Computed values

NiAu in P4/nmm, at 8 GPa
functional: r2SCAN meta-GGA
remark: doubtful: two programs disagree under PBEsol
unit cell dimension a: 2.834 Å
unit-cell parameter c: 6.716 Å
maximum first-shell bond length around nickel: 2.932 Å

AlInN<sub>2</sub> in R-3m, No. 166
functional: GLLB-SC
computed E<sub>g</sub>: 3.2 eV
observed: Al0.5In0.5N (alloy, wurtzite, P63mc): optical gap = 2.56 eV (film, sputtered on sapphire, degenerate n-type 10^20-10^21 cm-3, Burstein-Moss shifted)

Al<sub>2</sub>GaScN<sub>4</sub> in Pmm2, No. 25, +1% biaxial strain in the (001) plane
functional: r2SCAN meta-GGA
frequency of the lowest Γ-point optical mode (negative values denote imaginary frequencies): 162.1 cm⁻¹
orientationally averaged electronic relative permittivity ε<sub>r</sub>,∞: 5.192
orientationally averaged refractive index in the long-wavelength limit: 2.279

vacancy-ordered double perovskite cesium hexachlorotellurate(IV)
functional: HSE06 hybrid DFT
cell volume per atom: 34 Å³ per atom
observed: volume = 31.69 Å³/atom (diffraction)

TaLuN<sub>2</sub> in P6<sub>3</sub>/mmc, No. 194
functional: optB88-vdW
density of electronic states g(E) within roughly 0.2 eV on either side of the Fermi level: 0.019 states/eV per atom

AlIn<sub>3</sub>S<sub>6</sub> in Cm, No. 8, at 6 GPa
functional: r2SCAN+D3(BJ)
remark: doubtful: two programs disagree under rVV10
computed min. direct gap: 0.890 eV

MgZnHgO3 in P2/m
functional: CAM-B3LYP+SOC
bulk modulus K: 136 GPa

BiAgK<sub>2</sub>Rb<sub>3</sub>Sb in R3m, No. 160
functional: mBEEF
computed E<sub>g</sub>: 0.9 eV

K6AgAuO2 in P-6m2
functional: SevenNet-0 (machine-learned potential)
heat of formation: -0.7 eV atom⁻¹

IrCsTe<sub>2</sub> in P6<sub>3</sub>/mmc, No. 194
functional: GGA-PBEsol
bulk modulus K: 49 GPa

Al<sub>3</sub>GaPAs<sub>3</sub> in Cm, No. 8, -1% biaxial strain in the (010) plane
functional: r2SCAN meta-GGA
frequency of the lowest Γ-point optical mode (negative values denote imaginary frequencies): 73.69 cm⁻¹
orientationally averaged electronic relative permittivity ε<sub>r</sub>,∞: 8.580
orientationally averaged refractive index in the long-wavelength limit: 2.929

lithium hydroselenide (LiHSe) in R3m, No. 160
functional: r2SCAN meta-GGA
remark: doubtful: it relaxed to a cell whose proportions differ from the given one's by over 8%
computed min. direct gap: 3.500 eV

ZnPbBr<sub>2</sub>I<sub>2</sub> in C2/m, No. 12
functional: r2SCAN+D3(BJ)
hole effective mass m<sub>h</sub>* harmonically averaged over directions: 0.698 m₀

PbPt<sub>3</sub>Ti<sub>3</sub>Si<sub>2</sub> in Imm2, No. 44
functional: r2SCAN meta-GGA
frequency of the lowest Γ-point optical mode (negative values denote imaginary frequencies): 91.23 cm⁻¹
direction-averaged lattice contribution to the thermal conductivity at 300 K: 12.40 W/(m K)
mean κ<sub>lat</sub> of the monoisotopic crystal at T = 300 K: 12.55 W/(m K)

Zn<sub>2</sub>CdMgTe<sub>4</sub> in I-42m, No. 121
functional: GGA-PBEsol
effective mass of electrons: 0.10 m₀

As<sub>4</sub>Se<sub>4</sub>IBr<sub>3</sub> in Cm, No. 8
functional: r2SCAN+D3(BJ)
Br–neighbour distance averaged over the 3 closest atoms: 2.910 Å
I–neighbour distance averaged over the 3 closest atoms: 3.028 Å

PdCo<sub>2</sub>Ni in P4mm, No. 99
functional: r2SCAN meta-GGA
bulk modulus K: 207 GPa

Ga<sub>3</sub>Pt<sub>3</sub>Zr<sub>2</sub>Hf in Amm2, No. 38
functional: HSE06 hybrid DFT
density of electronic states g(E) within roughly 0.2 eV on either side of the Fermi level: 0.171 states/eV per atom

TaLi<sub>3</sub>SSe<sub>3</sub> in R3m, No. 160
functional: GGA-PBEsol
remark: without LO-TO splitting
highest phonon wavenumber at q = 0 (without LO–TO splitting): 447 cm⁻¹

OsThH<sub>6</sub> in R-3m, No. 166, at 6 GPa
functional: PBEsol+SOC
cell volume per atom: 8 Å³ per atom

Sr2SnO2Se2 in C2/m
functional: r2SCAN meta-GGA
theoretical density: 5.329 g/cm³
mean nearest-neighbour distance: 2.343 Å
unit cell dimension a: 12.19 Å
b-axis length: 3.949 Å
unit-cell parameter c: 7.312 Å
conventional unit cell angle β: 121.1 degrees

Sn<sub>3</sub>Al<sub>2</sub>SiO<sub>11</sub> in P1, No. 1
functional: rVV10
computed E<sub>g</sub>: 0.9 eV

Ag<sub>3</sub>Y<sub>2</sub>Ba in P4/mmm, No. 123
functional: r2SCAN meta-GGA
density of electronic states g(E) within roughly 0.2 eV on either side of the Fermi level: 0.666 states/eV per atom
direction-averaged Drude plasma frequency: 4.285 eV
Drude plasma frequency for light polarized in the basal plane: 4.934 eV
ħω_p,c: 2.531 eV
ρ<sub>0λ</sub> averaged over transport directions: 14.81 10⁻¹⁶ Ω m²
in-plane ρλ product: 11.53 10⁻¹⁶ Ω m²

AgAuZr<sub>2</sub> in P4mm, No. 99
functional: GGA-PBEsol
remark: without LO-TO splitting
highest phonon wavenumber at q = 0 (without LO–TO splitting): 215 cm⁻¹